First-principles data

CaAuLi (Imm2, orthorhombic), at 6 GPa by r2SCAN+SOC → calculated band gap 0.00 eV; vs expt.: CaAuLi (Pnma) at ambient pressure: band gap = 0 eV (metallic, no gap)
Hf2ZnGa3 (R-3m, rhombohedral) by r2SCAN+SOC → formation energy -0.44 eV atom⁻¹
Li2ZnSiS2Te2 (C2, monoclinic) by HSE → formation energy -0.85 eV atom⁻¹
W3Ta8Mo (Immm, orthorhombic) by EAM (force field) → speed of sound (shear waves, polycrystal) 2.261 km s⁻¹, θD from the mean sound velocity 292.6 K
Mg4N2BrI (R-3m) by r²SCAN → formation energy -1.00 eV atom⁻¹
Ba2LaBiO6 (C2/m, monoclinic), -3% uniaxial strain along [010] by HSE → minimum optical phonon frequency ω_min at the Γ point (imaginary modes negative) 30.41 cm-1
ScSnIO6 (P312) by GGA-PBEsol (remark: doubtful) → reciprocal of the direction-averaged inverse hole effective mass 0.452 mₑ
SnGe2SeTeS (Cm, monoclinic) by r²SCAN (remark: doubtful: it relaxed to a cell whose proportions differ from the given one's by over 8%) → formation energy -0.19 eV atom⁻¹